Calculated properties

GaBiO4 (P3_121, No. 152)
functional: DFT (r2SCAN)
calculated band gap: 1.3 eV

TaMo2ReS8 (P2/m), at 4.5 GPa
functional: r2SCAN+D3(BJ)
mean atomic volume: 17 Å³ per atom

MnVAs2Br2 (Pm)
functional: revPBE
maximum local spin moment: 2.955 Bohr magnetons

KBiTe2 (R-3m, No. 166)
functional: HSE06@PBE
calculated smallest direct gap: 1.781 eV

CsNaNb2O6 (P4/mmm, No. 123)
functional: r2SCAN0
calculated smallest direct gap: 3.628 eV

CoBr2, sheet
functional: DFT-PBEsol
mean NN distance: 2.533 Å
separation of the outermost nuclei along the surface normal: 2.859 Å
cell parameter a: 3.622 Å
average nearest-neighbor distance at the 3-coordinate Br site: 2.533 Å

TaTi2VSi4 (Pmm2), at 8 GPa
functional: LAK
DOS within ~0.2 eV of EF: 0.469 states/eV per atom

Co3Pd (P-6m2, No. 187)
functional: DFT (r2SCAN)
DOS within ~0.2 eV of EF: 0.799 states/eV per atom
mean Fermi velocity ⟨vF⟩: 3.536 10⁵ m/s
spin polarization near the Fermi level: -65.70 %
maximum local spin moment: 2.011 Bohr magnetons

HfO2 (P4_2/nmc, No. 137), -0.8% [100] uniaxial strain
functional: DFT-PBEsol
remark: without LO-TO splitting
highest optical phonon frequency at Γ: 668 cm-1
measured: unstrained HfO2 (P21/c): highest zone-centre phonon 773 cm⁻¹ (Raman scattering)

KZnSb (P6_3mc, No. 186)
functional: WC
remark: doubtful: it includes the strain energy of another functional's geometry
E_f: -0.3 eV/atom

PbLaAl2O6 (R32)
functional: DFT-PBEsol
D_calc: 7.645 g/cm3
mean NN distance: 2.003 Å
cell parameter a: 5.353 Å
lattice parameter c: 13.02 Å
average nearest-neighbor distance at the 6-coordinate Al site: 1.911 Å

EuMnS2 (Pnma, No. 62)
functional: PBE+U
mean atomic volume: 23 Å³ per atom

HfTaAlC (P-3m1, No. 164)
functional: DFT-PBEsol
DOS within ~0.2 eV of EF: 0.307 states/eV per atom

GePb4 (R-3m, No. 166)
functional: DFT-PBEsol
E_f: 0.3 eV/atom

ReBC (P6_3mc, No. 186)
functional: PET-OMat-S (machine-learned potential)
remark: without LO-TO splitting
highest optical phonon frequency at Γ: 703 cm-1

Pt2CuZn (Fm-3m, No. 225)
functional: DFT-PBEsol
mean atomic volume: 14 Å³ per atom

SrCaTi2O6 (Cmmm, No. 65)
functional: RPBE+U
calculated band gap: 2.3 eV

ordered Bi2S1.5Te1.5, 2D sheet, uniaxial ΔL/L0 = +2% along the in-plane direction orthogonal to a shortest lattice vector
functional: DFT-PBE
mh* (harmonic average over directions): 0.702 m_0

ordered AlP0.875Sb0.125 (Cm, No. 8)
functional: GFN1-xTB (tight binding)
G_Hill: 34.99 GPa
Hill-averaged Young's modulus: 90.02 GPa

ordered W0.25Mo0.75Se2 (Imm2, No. 44), ε_biax = +0.8% in the (010) plane
functional: PBE+D3(BJ)
maximum first-shell bond length around tungsten: 2.539 Å
out-of-plane strain ε⊥ for the (010) orientation: -0.314 %

NaCl-type CdS
functional: DFT-PBE
mean atomic volume: 21 Å³ per atom
measured: CdS (F-43m): volume 24.81 Å³/atom (diffraction)

α-CsPbBr3, (001)-plane biaxial strain: +1.5%, cell clamped out of plane
functional: GW (G0W0@PBE)
calculated smallest direct gap: 2.316 eV

Na2O (Pn-3m, No. 224)
functional: PBEsol+D3
elastic tensor component C11: 22.21 GPa
elastic tensor component C12: 33.55 GPa
elastic tensor component C44: 12.43 GPa

Ta (Fm-3m, No. 225)
functional: DFT-PBEsol
DOS within ~0.2 eV of EF: 1.198 states/eV per atom
mean Fermi velocity ⟨vF⟩: 5.749 10⁵ m/s

HfNBr (Pmmn, No. 59)
functional: GW (G0W0@PBE)
calculated smallest direct gap: 3.374 eV

HfSnS4 (P-3m1), +0.8% uniaxial strain along [11-20]
functional: HSE06@PBE
calculated smallest direct gap: 2.607 eV

Mg3Zn3S4Se2 (Cm, No. 8), lattice fixed to that of Mg3Cd3S4Se2
functional: GLLB-SC
calculated smallest direct gap: 2.489 eV

Na7MnAs4 (P-42m, No. 111), under an applied pressure of 1 GPa
functional: DFT-PBE
remark: doubtful
DOS within ~0.4 eV of EF: 0.390 states/eV per atom
spin polarization near the Fermi level: 63.27 %

MoP (Pnma, No. 62)
functional: DFT-PBEsol
calculated band gap: 0.0 eV
measured: MoP (P-6m2): band gap 0 eV (a metal, no gap)

SnO2 (P4_2/mnm, No. 136), lattice fixed to that of TiO2
functional: DFT (LDA)
ε(0): 13
measured: unstrained SnO2 (cassiterite, P42/mnm): static permittivity 14 (natural mineral, dielectric-liquid separation method)

TaMoS3Se (P3m1, No. 156)
functional: PET-OMat-S (machine-learned potential)
remark: doubtful: it includes the strain energy of another functional's geometry
E_f: -0.9 eV/atom

Cu6SeS5 (P3m1, No. 156), under an applied pressure of 1.5 GPa
functional: PBE+D3(BJ)
DOS within ~0.4 eV of EF: 0.326 states/eV per atom